Computed values

MACE-MPA-0 (machine-learned potential) run on Ni2Co3Si10 (space group No. 12) finished: average volume per atom = 13.1 Å³/atom
PET-OMat-S (machine-learned potential) run on CrMo5Zr2N8 (space group No. 10), +3.6% biaxial strain in the (001) plane, other dimensions held finished: strain energy per atom = 44.60 meV per atom, average in-plane stress (tensile positive) = 17.62 GPa
PBE run on ZnCdSeTe (space group No. 160), +2.4% biaxial strain in the (10-10) plane finished: lowest zone-centre optic mode frequency (negative when imaginary) = -103.2 cm-1
PBE run on SnSi3C4 (space group No. 215), +1.6% uniaxial strain along [111] finished: average volume per atom = 11.9 Å³/atom
PBE run on Sr4HgCdGe2 (space group R-3m), -3% biaxial strain in the (11-20) plane, other dimensions held finished: strain energy per atom = 14.77 meV per atom, average in-plane stress (tensile positive) = -2.740 GPa
r2SCAN run on Co6MgP4 (space group No. 187), +2% uniaxial strain along [0001] finished: calculated energy gap = 0.00 eV
PBE+D2 run on Mn2Sb2O5 (space group No. 164), at 4.5 GPa finished: magnetization M = 1.11 Bohr magnetons per atom
PBE run on AuIn4 (space group Ccce), +1.5% biaxial strain in the (001) plane, other dimensions held finished: DOS within ~0.2 eV of EF = 0.413 states/eV per atom, strain energy per atom = 3.463 meV per atom, average in-plane stress (tensile positive) = 1.305 GPa
PBEsol run on SnSe, two-dimensional (2D) nanosheet, +2% biaxial strain in its plane finished: calculated smallest direct gap = 1.139 eV
PBE+U run on CuTaO3 (space group R-3c) finished: electron effective mass = 0.58 m_e
PBE run on LaTaO4 (space group R-3m) finished: lowest zone-centre optic mode frequency (negative when imaginary) = -159.0 cm-1
PBEsol run on cubic AlLaO3 (space group No. 221), -1% uniaxial strain along [110] finished: strain energy per atom = 1.299 meV per atom, applied uniaxial stress (σ > 0 for tension) = -3.656 GPa
PET-OMAD-S (machine-learned potential) run on LiAgClBr (space group No. 156), +3% biaxial strain in the (10-10) plane, other dimensions held (remark: without LO-TO splitting) finished: top zone-centre optical mode = 244 cm-1
PBEsol run on ZnN2H4Te (space group No. 4) (remark: without LO-TO splitting) finished: top zone-centre optical mode = 3314 cm-1
PBE run on In3Li5O4 (space group C2/m) finished: mean Li-site bond distance (CN = 2) = 1.857 angstrom
PBE run on GeSnO3 (space group No. 221) finished: average volume per atom = 13.4 Å³/atom
r2SCAN+D3(BJ) run on Ga2SeS, two-dimensional (2D) nanosheet (remark: doubtful) finished: ionization potential (IP) = 6.24 eV
PBEsol run on Cs2IBr (space group No. 225), +0.8% biaxial strain in the (001) plane finished: average volume per atom = 42.9 Å³/atom
PET-OMAD-S (machine-learned potential) run on RuCoGa2 (space group Fm-3m) finished: K0 = 198 GPa
AM05 run on Pb2SSe (space group No. 25) finished: average volume per atom = 27.8 Å³/atom
PBE run on HfZr2N3 (space group P2/m), -1.5% biaxial strain in the (001) plane finished: average volume per atom = 11.8 Å³/atom
PBE run on FeZrCa2O6 (space group No. 225), on the lattice of Ba2ZrFeO6 finished: calculated energy gap = 0.00 eV
MS2 run on FePd (space group No. 221) (remark: not the ground state) finished: magnetization M = 1.72 Bohr magnetons per atom [experiment: Fe0.5Pd0.5 (alloy, Fm-3m): saturation moment per atom 1.586 μB]
PBE+D3(BJ) run on Sn3Ge3N8 (space group No. 174) finished: electron effective mass = 0.18 m_e
r2SCAN run on ZrHf2Y (space group No. 25), +3.6% uniaxial strain along [001], other dimensions held finished: calculated energy gap = 0.00 eV
PBE run on rocksalt CsI, +3% biaxial strain in the (001) plane, other dimensions held finished: calculated energy gap = 3.72 eV [experiment: unstrained CsI (Pm-3m): band gap 6.4 eV]
PBE run on SnHfSr2O6 (space group No. 123), at 4 GPa finished: average volume per atom = 13.7 Å³/atom
PBE run on CdHgSSe (space group P3m1) (remark: doubtful) finished: C44 = 12.21 GPa, isotropic Poisson ratio (VRH) = 0.363, polycrystalline P-wave velocity = 3.253 km s⁻¹, transverse elastic wave velocity in the polycrystal = 1.509 km s⁻¹, θD from the mean sound velocity = 165.8 K
PW91 run on WO2 (space group No. 136), on the lattice of SnO2 finished: calculated energy gap = 0.00 eV
PBE run on SnZrO4 (space group No. 115) finished: calculated energy gap = 1.75 eV
PET-OMAD-S (machine-learned potential) run on 4H-Ge finished: lowest zone-centre optic mode frequency (negative when imaginary) = 48.00 cm-1
r2SCAN run on CrNbTiN3 (space group No. 156) finished: magnetization M = 0.40 Bohr magnetons per atom